Compound, Space group, System, Functional, Remark, Computed band gap [eV], lab value
ordered Cs0.5Rb1.5MnSb2, Amm2, -, HSE06, -, 0.00, -
LaCrH6, R-3m, -, PBEsol, -, 1.15, -
TaCdI4, C2/m, -, TASK, "doubtful: a missing or small moment may come from starting with too little spin, or none", 0.00, -
CoAl3, P63/mmc, +1.5% uniaxial strain along [0001], HSE06, -, 0.00, -
LiSr2AuO4, P4/mmm, -2% (001) biaxial strain, HSE06, -, 2.80, -
BiTe, Fm-3m, "+1.5% biaxial strain in the (001) plane, other dimensions held", HSE06, -, 0.00, -
Ta2O5, C2/m, -, GW (G0W0 from r²SCAN), -, 3.61, Ta2O5 (phase not stated): band gap = 3.9 eV
Fe3In, Fm-3m, -, v2-sregTM, -, 0.00, -
Cd4ZnS5, R3m, -, HSE06, -, 2.22, -
MnP-type nickel germanide, -, "[010], [100] shear strain component = +2.25%", vdW-DF2, -, 0.00, -
MgYAu2, Amm2, -, r2SCAN, -, 0.00, -
TiNiCu4Al2, Pmmm, -, HSEsol, -, 0.00, -
Y3C, R-3m, at 1.5 GPa, OFR2, -, 0.00, -
K5H4Br, R-3m, -, HSE06, -, 4.59, -
SrSiS3, Pm-3m, -, WC, -, 0.00, -
C7H3F2P, P2_1/m, -, rVV10, -, 2.40, -
C28H15N5, P-1, under 1.5 GPa pressure, rVV10, -, 0.00, -
WIr2Co, Ama2, -, HSEsol+SOC, -, 0.00, -
C6H3F3, C2/c, -, LDA, -, 4.31, -
Fe7Al, Fm-3m, at the lattice parameters of Ni7Al, PBEsol+DMFT, -, 0.00, -
Sr2NiO2ClI, I4mm, -, PBEsol+DMFT, -, 2.84, -
IrBiS, P213, "-3.6% uniaxial strain along [001], other dimensions held", DD-r²SCANH, -, 1.27, -
ordered Hf0.5Ti0.5MoO5, P-1, -, PBEsol, -, 2.17, -
Cu2CdGeTe4, I-42m, -1.2% (001) biaxial strain, r2SCAN, doubtful: the gap is so narrow that the bands may be crossed or inverted, 0.13, -
Zr2HfS2Se4, P3m1, +1.5% (0001) biaxial strain, HSE06, -, 1.21, -
PbAt2, P6_3mc, -, RS-DDH, -, 2.19, -
Ga4AlInN6, R3, +1% biaxial strain in the (11-20) plane, HSE06, -, 2.89, -
Ta2VS6, P-31m, -, MS0, -, 0.00, -
ordered Mg0.25Cd0.75Te, Pmm2, -, vdW-DF-C09, -, 1.05, -
calcium plumbate, I4/mmm, -, PBEsol, -, 1.50, "Ca2PbO4 (orthorhombic, Pbam): band gap = 2.94 eV (powder)"
ordered FeIn0.125Ga0.125Al0.75, Fmmm, FM, PBEsol, -, 0.00, -
NaInBi, P1, -, HSE06, -, 0.00, -